Calculations on PtSTe in R3m, #160 with r²SCAN+D3(BJ) yield a density of 9.067 g/cm³, a mean distance to the nearest neighbour of 2.582 Å, a lattice constant a of 3.760 Å, a lattice constant c of 15.92 Å and a mean distance from the Pt site to its 6 nearest neighbours of 2.591 Å.
Calculations on ordered Cd0.5Hg0.5S in P3m1, #156 with DFT (PBE) yield a volume of 26.5 Å³/atom.
Calculations on ordered Zr0.5Ti0.5O2 in Pmma, #51 (under biaxial strain of -1.5% in the (001) plane) with DFT (PBEsol) yield an energy relative to the unstrained cell of 4.996 meV/atom and a mean in-plane stress, positive in tension of -4.017 GPa.
With HSE06 hybrid DFT, we obtain for a sheet of CaZnCl4 a theoretical smallest direct gap of 5.956 eV.
With r2SCAN meta-GGA, we obtain for ordered Mg0.25Zn0.75O in Cm, #8 an energy relative to the Cc order of -0.513 meV/atom.
Calculations on KLiZrS3 in Cmcm with PET-OMAD-S+D3(BJ) (machine-learned potential) yield a bulk modulus of 43 GPa.
With PET-MAD-S 1.6 (machine-learned potential), we obtain for In5AlP6 in P-4m2, #115 a bulk modulus of 67 GPa.
With PET-OMat-S (machine-learned potential), we obtain for Ti3Co3Ge2Si in P-6, #174 (+3% [11-20]/[1-100] shear strain) an energy relative to the unstrained cell of 2.919 meV/atom and a shear stress of 2.300 GPa.
Calculations on CoSi in P63/mmc, #194 with SevenNet-l3i5 (machine-learned potential) yield an energy relative to the P213 structure of 298.4 meV/atom.
Calculations on FeAu2Ni in P4/mmm, #123 with DFT (PBE) (remark: not the ground state) yield a net moment of 0.95 μB/atom.
With PET-OMat-S (machine-learned potential), we obtain for C49-TiSi2 ([010] axis strained uniaxially by -3%) a volume of 14.1 Å³/atom. Measurements on unstrained TiSi2 (Fddd) find a volume of 14.14 Å³/atom (diffraction).
Calculations on Y6ScInN8 in C2/m, #12 with DFT (PBEsol) yield a hole mass (harmonic mean over directions) of 0.528 m_e.
Calculations on Ag in Fm-3m, #225 with rev-vdW-DF2 yield a density of states within about 0.2 eV of the Fermi level of 0.268 states/eV per atom, a mean Fermi velocity of 14.11 10⁵ m/s, a shear modulus (Hill average) of 31.00 GPa, a Young's modulus (Hill average) of 84.67 GPa, an elastic constant C11 of 126.9 GPa and an elastic constant C12 of 94.08 GPa. In experiments on it, the shear modulus is 28 GPa (single crystal), the Young's modulus is 76 GPa (fcc, 293 K), the C11 is 124 GPa (fcc, 298 K) and the C12 is 91.5 GPa (single crystal, 293 K, ultrasonic).
Calculations on Ti2ZrMoC4 in C2/m, #12 (under biaxial strain of +0.75% in the (001) plane) with DFT (PBEsol) yield a density of states within about 0.2 eV of the Fermi level of 0.340 states/eV per atom, an energy relative to the unstrained cell of 1.855 meV/atom and a mean in-plane stress, positive in tension of 4.487 GPa.
With DFT (PBE), we obtain for K9Fe2Sn2 in Cmcm, #63 a lattice constant a of 6.226 Å, a lattice constant b of 10.78 Å and a lattice constant c of 34.41 Å.
Calculations on Ba3SrSn4O12 in Pmm2 with DFT (PBEsol) yield an energy of formation of -2.31 eV/atom.